MgSc₂CSb (P4/mmm), neutral C self-interstitial (Cᵢ), 30 atoms per supercell, pure elements as reference
functional: r²SCAN
E_f: 0.91 eV

intermetallic Mg₄YPt₂ (P4₂/mnm), (001) facet, 11.1 Å thick
functional: GGA-PBEsol
remark: doubtful
mean density of states in a window of roughly ±0.2 eV centred on EF: 0.529 states/eV per atom

indium aluminum phosphide InAl₄P₅ (I-4m2), neutral Al antisite on the In site (Al_In), 50-atom simulation cell
functional: HSE
theoretical largest energy gap near the Fermi level: 2.273 eV
theoretical highest occupied to lowest unoccupied eigenvalue gap: 2.273 eV

Y2ZrRh3 (P-3m1), (10-10) surface, 8.2 Å film
functional: r2SCAN+SOC
WF: 2.93 eV

Sc₄InGeC₂ (P-6m2), (11-20) facet, 8.2 Å thick
functional: HSE12+SOC
remark: doubtful
mean density of states in a window of roughly ±0.2 eV centred on EF: 0.267 states/eV per atom

Zn3In2Ge3N8 (Pm), neutral N vacancy (site 2 of 8), 32-atom cell
functional: r2SCAN+D3(BJ)-ATM
remark: doubtful
total spin moment per cell: 0.401 μB
largest atomic spin magnetic moment: 0.031 μB

intermetallic PtNiZn₃ (C2/c), (110) facet, 8.2 Å thick
functional: r²SCAN
average nearest-neighbor distance: 2.494 Å
film thickness (nucleus to nucleus): 7.636 Å
minimum interatomic distance: 2.436 Å

YAuO2 (P63/mmc), neutral O interstitial, 32-atom cell, from the pure elements
functional: GGA-PBEsol
E_f: -0.22 eV

nickel bismuth selenide NiBiSe (P2₁3)
functional: PET-OMat-S (machine-learned potential)
cell volume per atom: 20.3 Å³/atom

HfTi5C2N4 (Pmm2)
functional: GGA-PBEsol
mean density of states in a window of roughly ±0.4 eV centred on EF: 0.345 states/eV per atom

In₅GaP₂Sb₄ (Cm)
functional: N12
cell volume per atom: 30.2 Å³/atom

La₂Mn₂O₃Se₂ (I4/mmm), (100) facet, 6.0 Å thick
functional: WC
remark: not the ground state
theoretical E_gap: 0.00 eV
expt.: bulk La2Mn2O3Se2 (I4/mmm): optical gap 1.56 eV (single crystal, dark exciton)

Y4AsTe3 (Cmmm)
functional: r²SCAN
unit-cell parameter a: 8.705 Å
unit-cell edge length b: 12.20 Å
unit cell dimension c: 4.261 Å

RbSbTe₂ (R3m)
functional: HSE
remark: doubtful: it includes the strain energy of another functional's geometry
formation energy: -0.55 eV/atom

In₄Ga₃As₆Sb (Cm), Sn dopant on an As site (Sn_As) (site 2 of 6), on 1 of 18 sublattice sites
functional: r2SCAN+D3(BJ)
ΔE_sub: 1.67 eV

magnesium yttrium platinum silicide Mg₃Y₃PtSi₂ (P-62m), (10-10) facet, 6.2 Å thick
functional: GGA-PBEsol
WF: 3.07 eV